{"formula": "Cd₅S₃SeTe", "sg": "R3m, no. 160", "case": "(112̄0) surface plane, 8.5 Å slab", "xc": "PBE+D3(BJ)", "ionization energy [eV]": 5.63}
{"formula": "Al₅InN₆", "sg": "P31m, no. 157", "xc": "PET-OMAD-S (machine-learned potential)", "energy of mixing from InN and AlN in the P63mc structure [meV/atom]": 17.66}
{"formula": "N₂TiZr", "sg": "P4/mmm, no. 123", "case": "(110) surface plane, 6.7 Å slab", "xc": "rVV10", "remark": "doubtful: it includes the strain energy of another functional's geometry", "surface energy [J/m²]": 1.52}
{"formula": "S₃SeSn₂", "sg": "Imm2, no. 44", "case": "Al-on-Sn substitution (next to 4 S and 2 Se), substituted fraction x = 1/8", "xc": "DFT-PBE", "calculated widest gap near the Fermi level [eV]": 0.381, "calculated gap between filled and empty levels [eV]": 0.000}
{"formula": "Al₅As₃PSb", "sg": "R3m, no. 160", "case": "C-on-As substitution (site 3 of 3), substituted fraction x = 1/12", "xc": "DFT-PBE", "remark": "doubtful: the moment doesn't fit the electron count, so bands are partly filled on this k-mesh", "net spin moment of the cell [μB]": 0.571, "largest spin moment on one atom [μB]": 0.050}
{"formula": "Na₂Se₂Zn", "sg": "Ibam, no. 72", "case": "N-on-Se substitution, 25% N substitution", "xc": "HSE06@PBE", "remark": "doubtful", "calculated widest gap near the Fermi level [eV]": 1.233, "observed": "undoped Na2Se2Zn (Ibam): band gap 2.9 eV (powder, diffuse reflectance)"}
{"formula": "Ge₂SSe", "sg": "P2₁/m, no. 11", "case": "2D sheet, 1 monolayer", "xc": "MACE-MPA-0 (machine-learned potential)", "remark": "doubtful: it includes the strain energy of another functional's geometry", "formation energy [eV per atom]": -0.22}
{"formula": "CrGe₂MoTe₆", "sg": "R3, no. 146", "case": "2D sheet, 1 monolayer", "xc": "DFT-PBE", "ionization energy [eV]": 4.89}
{"formula": "α-lithium aluminum oxide", "sg": "R3̄m, no. 166", "case": "Na-on-Li substitution, substituted fraction x = 1/16", "xc": "HSE06@PBE", "calculated widest gap near the Fermi level [eV]": 8.574, "calculated gap between filled and empty levels [eV]": 8.574}
{"formula": "GeMg₄N₈Si₃", "sg": "P1, no. 1", "xc": "DFT-PBEsol", "electron effective mass [electron masses]": 0.34}
{"formula": "InGaPAs", "sg": "Cm", "case": "neutral As vacancy (next to 3 Ga and 1 In), 36-atom cell", "xc": "DFT-PBE", "mean outward shift of the defect site's first shell of neighbours [Å]": -0.162, "largest shift of a host atom [Å]": 0.812}
{"formula": "BLi₂Pt₃", "sg": "P4₃32, no. 212", "case": "(001) surface plane, 10.1 Å slab", "xc": "BLYP", "work function [eV]": 3.85}
{"formula": "CIn₂O", "sg": "R3m, no. 160", "xc": "DFT-PBE", "formation energy [eV per atom]": -0.06}
{"formula": "GeO₂ (germania)", "case": "(001)-oriented film, thickness ≈ 9 Å", "xc": "DFT-PBE", "ionization energy [eV]": 7.05}
{"formula": "Te₄TiV", "sg": "P2/m, no. 10", "case": "2D sheet, 1 monolayer", "xc": "rVV10", "formation energy [eV per atom]": -0.33}
{"formula": "KSnAs", "case": "(10-10) film, about 7 Å thick, with Sb for the outermost As", "xc": "DFT (r2SCAN)", "ionization energy [eV]": 3.46}
{"formula": "Ga₂SeTe", "sg": "P6₃mc, no. 186", "case": "2D sheet, 1 monolayer", "xc": "GLLB-SC", "hole mass (harmonic mean over directions) [m_e]": 0.206}
{"formula": "dhcp aluminum", "case": "(101̄0) surface plane, 12.4 Å slab", "xc": "PBE+D3(BJ)", "work function [eV]": 4.06, "observed": "Al (fcc, Fm-3m): work function 4.08 eV"}
{"formula": "InCu3O2", "sg": "R-3m", "case": "(0001) surface, 9.7 Å film", "xc": "DFT-PBEsol", "mean distance to the nearest neighbour [Å]": 1.913, "distance between the film's outermost nuclei [Å]": 7.832, "shortest distance between two atoms [Å]": 1.809}
{"formula": "IrSi₂Ti", "sg": "P2₁/m, no. 11", "case": "(100) surface plane, 9.2 Å slab", "xc": "DFT-PBEsol", "work function [eV]": 4.07}
{"formula": "As₃GaIn₂", "case": "(112̄0)-oriented film, film thickness ~11 Å, {110}-oriented with respect to the parent cubic axes", "xc": "optB86b-vdW", "calculated smallest direct gap [eV]": 0.585}
{"formula": "O₄TiV", "sg": "Cmmm, no. 65", "xc": "DFT (r2SCAN)", "remark": "doubtful: it includes the strain energy of another functional's geometry", "formation energy [eV per atom]": -2.95}
{"formula": "LiCuClBr", "sg": "P3m1", "xc": "DFT-PBEsol", "remark": "without LO-TO splitting", "highest zone-center phonon [cm⁻¹]": 371}
{"formula": "HfIrSi₂", "sg": "Pmn2₁, no. 31", "xc": "SevenNet-0 (machine-learned potential)", "remark": "without LO-TO splitting", "highest zone-center phonon [cm⁻¹]": 328}
{"formula": "FeMoSi2", "sg": "P21", "case": "(100) surface, 14.0 Å film", "xc": "PW91", "remark": "doubtful", "work function [eV]": 3.67}
{"formula": "eta-diiron carbide", "xc": "DFT-PBEsol", "density of states within about 0.2 eV of the Fermi level [states/eV per atom]": 0.817, "spin polarisation near the Fermi level [%]": -51.12, "largest spin moment on one atom [μB]": 1.540}
{"formula": "SSe₂Sn₄Te", "sg": "Pm, no. 6", "case": "2D sheet, 1 monolayer", "xc": "rev-vdW-DF2", "calculated band gap [eV]": 0.62}
{"formula": "Ge₂MoSi₂W", "sg": "Cm, no. 8", "case": "neutral Ge-on-Si antisite defect (next to 5 Ge, 2 Mo and 3 W), supercell of 36 atoms", "xc": "DFT-PBE", "density of states within about 0.4 eV of the Fermi level [states/eV per atom]": 0.199}
{"formula": "B₂CoFe", "sg": "Pmc2₁, no. 26", "case": "(010) surface plane, 11.7 Å slab", "xc": "DFT-PBEsol", "density of states within about 0.2 eV of the Fermi level [states/eV per atom]": 0.726, "spin polarisation near the Fermi level [%]": -36.94, "largest spin moment on one atom [μB]": 1.966}
{"formula": "rutile-type silicon dioxide", "case": "neutral O vacancy defect, supercell of 24 atoms", "xc": "HSE03", "calculated widest gap near the Fermi level [eV]": 4.607, "calculated gap between filled and empty levels [eV]": 4.607, "observed": "undoped SiO2 (P42/mnm): optical gap 8.75 eV (single crystal, 290 K, optical absorption threshold)"}
{"formula": "epsilon-gallium(II) selenide", "case": "2D sheet, 1 monolayer", "xc": "HSE06@PBE", "calculated band gap [eV]": 2.85, "observed": "GaSe (trilayer, P-6m2): band gap 2.3 eV (few layers, film, 3 layers, scanning tunnelling spectroscopy)"}
{"formula": "Al₂AsP", "sg": "P3m1, no. 156", "case": "(112̄0) surface plane, 5.9 Å slab", "xc": "MACE-MPA-0 (machine-learned potential)", "surface energy [J/m²]": 0.66}